Compound & Symmetry & Case & Theory & Result & expt. \\
\hline
Mo$_{2}$NbW & Fm-3m & - & GGA-PBE & formation energy per atom -0.11 eV atom⁻¹ & - \\
Mo$_{2}$TaTi & Fm-3m & - & PET-MAD-S 1.6 (machine-learned potential) & average volume per atom 16.4 Å3/atom & - \\
bcc K & - & under uniaxial strain of -2% in the [110] direction & GGA-PBEsol & theoretical density 0.910 g/cm3; ⟨d$_{NN}$⟩ 4.512 Å; shortest K–X distance (X in the first shell) 4.512 Å; longest K–neighbour distance in the first coordination sphere 4.557 Å; mean lateral strain ε$_{lat}$ 1.398 % & unstrained K (cubic, Im-3m): density = 862 kg/m³ (298 K) \\
AlB$_{3}$N$_{4}$ & P-43m & - & GGA-PBEsol & formation energy per atom -1.11 eV atom⁻¹ & - \\
δ-Al$_{3}$Ni$_{2}$ & - & - & GGA-PBEsol & electronic DOS in a window of about ±0.2 eV centered on the Fermi energy 0.266 states/eV per atom; Voigt–Reuss–Hill shear modulus 92.21 GPa; E$_{Hill}$ 227.6 GPa; second-order elastic constant C$_{11}$ 256.8 GPa; second-order elastic constant C$_{12}$ 93.70 GPa; second-order elastic constant C$_{13}$ 70.93 GPa & Young's modulus = 224 GPa \\
antifluorite Rb$_{2}$Se & - & -1.5% equibiaxial strain in (001) & PET-OMat-S+D3(BJ) (machine-learned potential) & average volume per atom 41.7 Å3/atom & unstrained Rb2Se (Fm-3m): volume = 42.97 Å³/atom (diffraction) \\
TlH3 & Pm-3m & - & LDA & formation energy per atom 0.35 eV atom⁻¹ & - \\
ZrHfC2 & P-6m2 & - & AM05 & electronic DOS in a window of about ±0.2 eV centered on the Fermi energy 0.095 states/eV per atom & - \\
TiRuPtSi$_{2}$ & I$\bar{4}$m2, No. 119 & on the lattice of ZrRuPtSi2 & r²SCAN & minimum optical phonon frequency ω$_{min}$ at the Γ point (imaginary modes negative) 51.79 cm^-1 & - \\
LiS$_{2}$Sc & R-3m & - & GGA-PBEsol & second-order elastic constant C$_{33}$ 92.51 GPa; second-order elastic constant C$_{44}$ 30.71 GPa; Poisson's ratio (Voigt–Reuss–Hill average) 0.226; longitudinal wave speed c$_{L}$ in a polycrystal 6.360 km s⁻¹; polycrystalline transverse sound velocity 3.786 km s⁻¹; Θ$_{D}$ (elastic) 482.9 K & - \\
CuAu-ordered In$_{0.5}$Ga$_{0.5}$P & - & - & GGA-PBEsol & Voigt–Reuss–Hill shear modulus 40.36 GPa; E$_{Hill}$ 102.8 GPa; second-order elastic constant C$_{11}$ 136.7 GPa; second-order elastic constant C$_{12}$ 31.40 GPa; second-order elastic constant C$_{13}$ 57.47 GPa & - \\
L12 Au$_{3}$Cu & - & - & GGA-PBEsol & electron-phonon coupling parameter 0.184; electron mean free path λ (300 K) 27.04 nm & - \\